Simulation summary

Formula, Space group, Case, Method, Atomic volume [A^3/atom], expt.
BaLuTe2, R-3m, -, PBEsol, 32.6, -
C, Fd-3m, uniaxial strain ε = +1.2% along [111], LDA, 5.6, "unstrained C (Fd-3m): volume = 5.67 Å³/atom (293 K, diffraction)"
KYS2, R3m, -, r2SCAN, 26.1, "KYS2 (R-3m): volume = 25.54 Å³/atom (293 K, diffraction)"
MgHgGe2P4, I-4, -, HSE06, 22.2, -
Ca6Ni3PdRh2, Immm, -, PBEsol, 19.3, -
In3GaNSb3, R3m, -, PBEsol, 27.9, -
Au6LiAg, Cmmm, uniaxial strain ε = -1.5% along [010], HSE06, 17.1, -
ordered BeS0.2Te0.8, R3m, -, HSE06, 20.7, -